First-principles data

Ba2In2O5 (barium indate) (space group C2/m, monoclinic), gallium replacing indium, 1 in 8 | PBEsol | substitution energy: -0.81 eV
Na3Ba3AsSb2 (space group P-62m) | PET-MAD-S 1.6 (machine-learned potential) | formation energy: -1.08 eV/atom
LuBiO4 (space group C2/c, monoclinic), neutral lutetium vacancy, 24-atom cell | revTPSS | net spin moment of the cell: 3 μB | largest spin moment on one atom: 0.641 μB
PtGaS (space group P21, monoclinic), (100) slab, 11.0 Å film | r2SCAN+SOC | electron affinity: 5.03 eV
TaNbC2 (space group R3m, rhombohedral) | PET-OMAD-S (machine-learned potential) (remark: without LO-TO splitting) | highest zone-center phonon: 715 cm-1
Ga2Al2AsSb3 (space group Cm, monoclinic), (010) slab, 10.7 Å film | rMS-RPBEl | ionization potential: 4.74 eV
NbMoSe2Te2 (space group P-6m2), neutral Nb vacancy, 24-atom cell, from the pure elements | PET-MAD-S 1.6 (machine-learned potential) (remark: doubtful: it includes the strain energy of another functional's geometry) | formation energy: 4.79 eV
TaMoS3Te (space group P2/m), W substituting for Mo, 1 in 4 | rVV10 | density of states within about 0.4 eV of the Fermi level: 0.504 states/eV per atom
LaNiCu2 (space group P-1, triclinic), (001) slab, 12.0 Å film | AM05 (remark: doubtful: it includes the strain energy of another functional's geometry) | surface energy: 1.54 J/m2
Na2In2AsP (space group P-1, triclinic) | PBEsol (remark: doubtful) | mean electronic relative permittivity: 11.57 | long-wavelength refractive index (mean over directions): 3.402
Sc3GeTe2 (space group Fddd), (001) surface, 12.0 Å film | r2SCAN+SOC | density of states within about 0.2 eV of the Fermi level: 0.606 states/eV per atom
MgNiN (space group P4/mmm, tetragonal), (110) slab, 6.6 Å film | PBEsol+SOC | work function: 4.11 eV
VPd6Cu5 (space group Cmmm, orthorhombic), (010) slab, 11.7 Å film | PET-OMat-S (machine-learned potential) | surface energy: 1.48 J/m2
durangite (NaAlAsO4F), (010) slab, 8.5 Å film | N12-SX | calculated band gap: 1.68 eV
SrAu2Ga (space group P63/mmc, hexagonal), (11-20) slab, 11.3 Å film | r2SCAN+SOC | work function: 3.62 eV
In3AlSb4 (space group I-42m, tetragonal) | PBEsol | calculated gap between filled and empty levels: 0.089 eV
zinc-blende BeSe (space group F-43m) | SevenNet-l3i5 (machine-learned potential) | volume: 17.4 Å³/atom
WAl (space group P4/nmm, tetragonal), (101) slab, 11.3 Å film | HSE06 | work function: 3.90 eV
Hf3ZrO (space group Pm-3m, cubic), nitrogen replacing oxygen, 12.5% N | r2SCAN | lattice constant a: 4.508 Å | mean distance from the doped site to its 6 nearest neighbours: 2.231 Å | change in volume per atom: 0.103 %
Zr2Ta3Si4 (space group P21/c) | rMS-RPBEl | density of states within about 0.4 eV of the Fermi level: 0.344 states/eV per atom
α-VIr (space group Cmmm, orthorhombic) | r2SCAN+SOC | calculated band gap: 0.00 eV
AuAg2In (space group I-4m2) | HISS | calculated band gap: 0.00 eV
Sb2Se2Te (space group R-3m, rhombohedral), sulfur replacing tellurium, 1 in 7 | r2SCAN+D3(BJ) | lattice constant a: 4.093 Å | lattice constant c: 29.39 Å | mean distance from the doped site to its 6 nearest neighbours: 3.005 Å | change in volume per atom: -1.323 %
L12 PdCu3 (space group Pm-3m, cubic), ruthenium replacing copper, 1 in 24 | rev-vdW-DF2 (remark: doubtful) | net spin moment of the cell: 0.828 μB
Hf3Rh2NiGa3 (space group P-62m), (10-10) surface, 12.3 Å film | SOGGA (remark: doubtful: it includes the strain energy of another functional's geometry) | surface energy: 2.42 J/m2
TaNb6MoC4 (space group P3m1), neutral Nb-on-Mo antisite, 48-atom cell, from the pure elements | HSE06 (remark: doubtful: it includes the strain energy of another functional's geometry) | formation energy: -0.77 eV
TaMoRu2Ni2Si6 (space group Cm, monoclinic) | MACE-MPA-0 (machine-learned potential) | bulk modulus: 166 GPa
FrZnBi, (11-20)-oriented film, about 9 Å thick | PBEsol | ionization potential: 3.46 eV
sudovikovite (platinum diselenide) | r2SCAN+D3(BJ) | volume: 20.9 Å³/atom [expt.: volume 20.18 Å³/atom (diffraction)]
Pd2Ni12Ge7 (space group P-6, hexagonal), neutral germanium vacancy (site 3 of 3), 42-atom cell | r2SCAN | mean outward shift of the defect site's first shell of neighbours: -0.101 Å | largest shift of a host atom: 0.281 Å
La5CSe4 (space group I4), S substituting for Se, 1 in 12 | HSE06 | density of states within about 0.4 eV of the Fermi level: 0.370 states/eV per atom
Ta2Ti3NbMo10 (space group Amm2, orthorhombic) | HSE06 | density of states within about 0.4 eV of the Fermi level: 0.713 states/eV per atom | energy of mixing from TaNb2Mo5 and TaTi2Mo5 in the I4/mmm structure: -5.396 meV/atom